Computed values

compound, space group, system, expt., functional, remark, result
NiScMg(110), No. 123, 4.5 Å film, -, DFT-PBEsol, -, theoretical Eg 0.00 eV
AgHS, Ama2, "(110) surface, 8.6 Å film", -, hybrid DFT (HSE06), -, γ_surf 0.11 J/m^2
2H-cadmium diiodide, -, "freestanding sheet, 2 layers", "CdI2 (P63mc): smallest direct gap = 3.8 eV (at an unstated temperature, by optical reflectivity, on a single crystal)", PBE0@PBE, -, theoretical smallest direct gap 4.213 eV
ordered Hg0.5Zn0.5S, -, "(100) slab, about 10 Å thick (on the ordered crystal's own axes), with Te for the outermost S", -, r2SCAN-L, -, CBM depth below vacuum 3.97 eV
HfZr2S6, P-31m, -, -, rev-vdW-DF2, -, bulk modulus 38 GPa
Pd2Te2SeS, No. 156, "freestanding sheet, 1 layer", -, HSE06+D3(BJ), doubtful, work function 6.16 eV
Sc4GeS3(100), No. 139, 7.8 Å film, -, DFT (r2SCAN), -, γ_surf 0.68 J/m^2
CaSrNH, No. 74, -, -, PET-OMAD-S (machine-learned potential), -, mean atomic volume 17.4 Å3/atom
CuSr2Ba, -, "(11-20) slab, about 9 Å thick (on the ordered crystal's own axes), with K for the outermost Ba", -, DFT-PBEsol, -, mean NN distance 3.304 Å; geometric thickness (center to center of the outermost atoms) 7.371 Å; distance from a substituent to the closest unsubstituted atom of the slab 4.447 Å
TiAl3-type Pd3In, I4/mmm, "Ga substituting for In, 1 in 8", -, hybrid DFT (HSE06), -, substitution energy E_sub 0.11 eV
Al5Ru8Ti3, No. 107, "point defect Ge_Al (site 1 of 5), 1 in 10", -, DFT (r2SCAN), -, "near-Fermi-level density of states (DOS, window half-width ≈ 0.4 eV) 0.607 states/eV per atom"
Sn2Zn2NaK3, No. 6, -, -, HISS, -, theoretical widest DOS gap near the Fermi level EF 0.503 eV; theoretical electronic gap between occupied and empty levels 0.503 eV